Compound, Symmetry, System, Theory, Remark, Result, lab value
Hf3Ti2Ga3, P6_3/mcm, -1.2% equibiaxial strain in (0001), revPBE, "doubtful: the average over energy may be far from the value at the Fermi level itself, and can even change the other way", electronic DOS in a window of about ±0.4 eV centered on the Fermi energy 0.825 states/eV per atom, -
alumina (Al2O3), R-3, uniaxially strained by -1% along [0001], PBEsol, without LO-TO splitting, top zone-centre optical mode 734 1/cm, "unstrained Al2O3 (corundum, R-3c): highest zone-centre phonon 751 cm⁻¹ (ceramic, Raman backscattering)"
MgCdZnO3, P3m1, +0.5% biaxial strain in the (0001) plane, r2SCAN, -, calculated lowest direct bandgap 0.445 eV, -
scandium tantalate (ScTaO4), P-4m2, constrained to the AlTaO4 lattice, r2SCAN0, -, calculated bandgap 5.22 eV, -
PbZrO3, Amm2, -1.6% biaxial strain in the (001) plane, CHGNet 0.3.0+D3(BJ) (machine-learned potential), -, atomic volume 14.8 Å^3/atom, unstrained PbZrO3 (Amm2): volume 14.36 Å³/atom (diffraction)
Sr3O2Se, I4/mmm, -, PBEsol, -, me* 0.36 m_0, -
BST50 (BaSrTi2O6), P4/mmm, -, GW (G0W0 from PBE), -, calculated bandgap 3.10 eV, "Ba0.5Sr0.5TiO3 (alloy, Pm-3m): optical gap 3.05 eV (film, spin-coated at 5500 rpm on Si(100), annealed 850 C, reflectance Tauc plot)"
GaAlAsP, Pmm2, at p = 1.5 GPa, B3LYP, -, calculated bandgap 2.50 eV, -
NaLaS2, R-3m, -, HSE06@PBE, -, calculated lowest direct bandgap 3.943 eV, -
VReS4, P-6m2, on the lattice of WReS4, PBE+D3(BJ), -, calculated bandgap 0.00 eV, -
Ag2Co2AlGaO6, Pmm2, -, PBE, not the ground state, unit cell dimension a 3.354 angstrom; unit-cell parameter b 3.845 angstrom; unit cell dimension c 10.88 angstrom; calculated density 6.230 g/cm^3; mean nearest-neighbour (NN) spacing 2.003 angstrom; shortest Ga–neighbor distance in the first coordination shell 1.901 angstrom, -
Cu, I4/mmm, -, EAM (force field), doubtful: it relaxed to a cell whose proportions differ from the given one's by over 8%, stiffness matrix element C11 137.2 GPa; stiffness matrix element C12 164.1 GPa; stiffness matrix element C13 121.4 GPa; stiffness matrix element C33 185.2 GPa; stiffness matrix element C44 55.43 GPa, -
BaSr2Ru3O9, P4/mmm, -, PBEsol, -, magnetization M 0.28 μB/atom, -
ZnCdTe2, P-4m2, +1.2% biaxial strain in the (001) plane, r2SCAN, without LO-TO splitting, top zone-centre optical mode 165 1/cm, -
MnTi2O4, Fd-3m, uniaxially strained by +1.5% along [110], CHGNet 0.3.0 (machine-learned potential), -, strain-induced change in total energy 0.258 meV per atom; uniaxial stress σ (positive in tension) 0.648 GPa, -
Rb2WHgF6, Fm-3m, -, PBEsol, -, atomic volume 22.4 Å^3/atom, -